{"formula": "disodium cyanamide", "sg": "C2/m", "xc": "HSE", "calculated minimum direct energy gap [eV]": 4.72}
{"formula": "lanthanum copper oxytelluride", "sg": "P4/nmm", "xc": "HSE", "calculated minimum direct energy gap [eV]": 2.29, "calculated density [g/cm^3]": 6.98, "decomposition energy (negative if stable) [meV per atom]": -35, "experiment": "band gap = 2.4 eV (powder, optical measurement)"}
{"formula": "IrVO4", "sg": "I41md", "xc": "HSE", "calculated minimum direct energy gap [eV]": 0.89}
{"formula": "BaS2", "sg": "C2/c", "xc": "HSE", "calculated minimum direct energy gap [eV]": 2.75}
{"formula": "La2BiI5", "sg": "C2/m", "xc": "HSE", "calculated minimum direct energy gap [eV]": 1.20}
{"formula": "cobalt dioxide", "sg": "I-42d", "xc": "r2SCAN+U", "calculated minimum direct energy gap [eV]": 1.72}
{"formula": "ordered K2.5Na0.5P", "sg": "P3m1", "xc": "HSE", "calculated minimum direct energy gap [eV]": 0.92}
{"formula": "Cs3Ni2AsO2(AsO4)2", "sg": "P1", "xc": "r2SCAN+U", "calculated minimum direct energy gap [eV]": 2.17}
{"formula": "CaLaH5", "sg": "P4/mmm", "xc": "r2SCANh", "calculated minimum direct energy gap [eV]": 2.87, "calculated density [g/cm^3]": 3.73, "decomposition energy (negative if stable) [meV per atom]": 6}
{"formula": "Hg3F2", "sg": "Pa-3", "xc": "HSE", "calculated minimum direct energy gap [eV]": 2.72}
{"formula": "Ca2HfO4", "sg": "P21/c", "xc": "HSE", "calculated minimum direct energy gap [eV]": 6.08}
{"formula": "silver hexaselenohypodiphosphate", "sg": "R-3", "xc": "HSE", "calculated minimum direct energy gap [eV]": 1.51}
{"formula": "PtI3Cl", "sg": "Pc", "xc": "HSE", "calculated minimum direct energy gap [eV]": 1.47}
{"formula": "ZnCo2Mn2S5", "sg": "P3m1", "xc": "r2SCAN+rVV10", "calculated minimum direct energy gap [eV]": 0.89}
{"formula": "YBeScO4", "sg": "Pnma", "xc": "HSE", "calculated minimum direct energy gap [eV]": 6.14}
{"formula": "LiVTcO5", "sg": "P-1", "xc": "r2SCAN+U", "calculated minimum direct energy gap [eV]": 0.78}
{"formula": "CaMgCu2As2", "sg": "R-3m", "xc": "HSE", "calculated minimum direct energy gap [eV]": 0.90}
{"formula": "α-sodium hydroxide", "sg": "Cmcm", "xc": "HSE", "calculated minimum direct energy gap [eV]": 4.97}
{"formula": "cesium magnesium bromide", "sg": "P63/mmc", "xc": "HSE", "calculated minimum direct energy gap [eV]": 5.47}
{"formula": "mercuric bromide", "sg": "Pnma", "xc": "HSE", "calculated minimum direct energy gap [eV]": 3.28, "experiment": "HgBr2 (Cmc21): band gap = 3.5 eV (end member of Hg(Br,I)2 series)"}
{"formula": "ordered CrSeBr0.5Cl0.5", "sg": "P3m1", "xc": "r2SCAN+rVV10", "calculated minimum direct energy gap [eV]": 1.62}
{"formula": "NiTc2O8", "sg": "C2/c", "xc": "HSE", "calculated minimum direct energy gap [eV]": 4.10}
{"formula": "MgBeF4", "sg": "Cmcm", "xc": "HSE", "calculated minimum direct energy gap [eV]": 9.66}
{"formula": "PbBi2O4", "sg": "Cmcm", "xc": "HSE", "calculated minimum direct energy gap [eV]": 2.50}
{"formula": "NbTeSCl2", "sg": "Cm", "xc": "r²SCAN", "calculated minimum direct energy gap [eV]": 1.14}
{"formula": "Na2FeSnS4", "sg": "I-4", "xc": "HSE", "calculated minimum direct energy gap [eV]": 2.58, "experiment": "NaSn0.5Fe0.5S2 (alloy, trigonal, R-3m): band gap = 1.5 eV (powder)"}
{"formula": "NaSi2N3", "sg": "Cmc21", "xc": "HSE", "calculated minimum direct energy gap [eV]": 5.84, "calculated density [g/cm^3]": 3.19, "decomposition energy (negative if stable) [meV per atom]": -126}
{"formula": "ErHTe", "sg": "P63/mmc", "xc": "GGA-PBE", "remark": "4f levels left out", "calculated minimum direct energy gap [eV]": 1.77}
{"formula": "BaAl2SiTe6", "sg": "P1", "xc": "HSEsol", "calculated minimum direct energy gap [eV]": 2.33, "calculated density [g/cm^3]": 4.96, "decomposition energy (negative if stable) [meV per atom]": 34}
{"formula": "rhombohedral sodium hexafluoroarsenate", "xc": "HSE", "calculated minimum direct energy gap [eV]": 8.36}
{"formula": "BaMg5Sb4", "sg": "P-3m1", "xc": "HSEsol", "calculated minimum direct energy gap [eV]": 1.69, "calculated density [g/cm^3]": 4.35, "decomposition energy (negative if stable) [meV per atom]": 7}
{"formula": "WSi2N4", "sg": "P63/mmc", "xc": "HSE", "calculated minimum direct energy gap [eV]": 2.98}